Computed values

Compound & Space group & System & Method & Remark & Lattice thermal conductivity along the c axis at 300 K [W/(m K)] & observed \\
\hline
ZrS$_2$ (zirconium disulfide) & R$\bar{3}$m & - & r2SCAN+D3(BJ) & doubtful & 2.902 & ZrS2 (P-3m1): thermal conductivity 2.22 W/(m K) \\
CuInSe$_2$ (copper indium diselenide) & P$\bar{4}$m2 & - & r2SCAN meta-GGA & doubtful & 7.402 & CuInSe2 (chalcopyrite, I-42d): thermal conductivity 0.086 W/(cm K) \\
AlSCl & R3m & - & rev-vdW-DF2 & doubtful: two programs disagree under rev-vdW-DF2 & 1.526 & - \\
In7PAs6 & R3m & - & r2SCAN meta-GGA & doubtful & 21.26 & - \\
In$_7$P$_3$As$_4$ & R3m & - & r2SCAN meta-GGA & doubtful & 18.60 & - \\
GaCdAsS & R3m & - & DFT (PBEsol) & doubtful & 11.85 & - \\
AlZnAsSe & R3m & - & DFT (PBEsol) & doubtful & 15.56 & - \\
2H-molybdenum ditelluride & P6$_3$/mmc & +2% uniaxial strain along [0001] & r2SCAN+rVV10 & doubtful & 1.517 & unstrained MoTe2 (P63/mmc): thermal conductivity 2.5 W/(m K) (single crystal, along c, 300 K, TDTR) \\
Al4As3Sb & P3m1 & - & r2SCAN meta-GGA & doubtful & 30.29 & - \\
TiAl$_2$CaO$_6$ & R$\bar{3}$ & - & r2SCAN meta-GGA & doubtful & 4.677 & - \\
Al$_2$In$_2$PSb$_3$ & R3m & - & DFT (PBEsol) & doubtful & 3.237 & - \\
AgGa3As2Se2 & P-4m2 & - & DFT (PBEsol) & doubtful & 1.508 & - \\
ScCsO$_2$ & P4/nmm & - & DFT (PBEsol) & doubtful: two programs disagree under PBEsol & 1.556 & - \\
SbSeBr (antimony selenobromide) & P3m1 & - & r2SCAN+D3(BJ) & doubtful & 0.677 & - \\
tetragonal lead titanate & - & -2% uniaxial strain along [100] & r2SCAN meta-GGA & doubtful & 4.109 & unstrained PbTiO3 (P4mm): thermal conductivity 2 W/(m K) (single crystal) \\
Cu2HgSnS4 & I-42m & - & r2SCAN meta-GGA & doubtful & 1.604 & - \\
MgHg3S3Se & R3m & - & DFT (PBEsol) & doubtful & 0.514 & - \\
Lu2SiO5 & I41/amd & - & DFT (PBEsol) & doubtful & 4.185 & Lu2SiO5 (monoclinic, C2/c): thermal conductivity 4.9 W/(m K) (single crystal, 303 K, undoped) \\
Bi$_2$AlGa & I$\bar{4}$2d & - & r2SCAN meta-GGA & doubtful; metallic, and in good metals electrons carry most of the heat; the lattice part leaves out scattering by electrons, so may be too high & 19.67 & - \\
AlGa$_2$InO$_6$ & R$\bar{3}$ & at 10 GPa & r2SCAN meta-GGA & doubtful & 8.333 & - \\
Ga$_3$InP$_3$As & P3m1 & - & DFT (PBEsol) & doubtful & 25.38 & - \\
MgCd$_5$S$_5$Se & P3m1 & - & DFT (PBEsol) & doubtful & 6.597 & - \\
AlGa$_2$As$_3$ & I$\bar{4}$m2 & at 0.5 GPa & r2SCAN meta-GGA & doubtful: two programs disagree under PBEsol & 30.49 & - \\
Al$_2$InSc$_3$N$_6$ & P3m1 & - & DFT (PBEsol) & doubtful & 6.747 & - \\
Y$_2$O$_2$Te (yttrium oxytelluride) & I4/mmm & at 10 GPa & r2SCAN meta-GGA & doubtful & 8.399 & - \\
GeSi2 & I41/amd & at 0.5 GPa & DFT (PBEsol) & doubtful: two programs disagree under PBEsol & 44.83 & - \\
h-boron nitride & P6$_3$/mmc & - & rev-vdW-DF2 & doubtful & 6.191 & thermal conductivity 3 W/(m K) (hexagonal, along c, approximate value) \\
LaGe$_2$TaO$_8$ & I$\bar{4}$m2 & - & DFT (PBEsol) & doubtful: two programs disagree under PBEsol & 3.591 & - \\
AlB$_2$As$_3$ & I$\bar{4}$m2 & - & DFT (PBEsol) & doubtful: two programs disagree under PBEsol & 54.88 & - \\
ZnF$_2$ (zinc fluoride) & R$\bar{3}$m & - & rev-vdW-DF2 & doubtful & 1.789 & - \\
ZnGeN2 & R-3m & - & r2SCAN meta-GGA & doubtful & 4.384 & - \\
AlIn$_4$P$_4$Sb & R3m & - & r2SCAN meta-GGA & doubtful: two programs disagree under PBEsol & 6.063 & - \\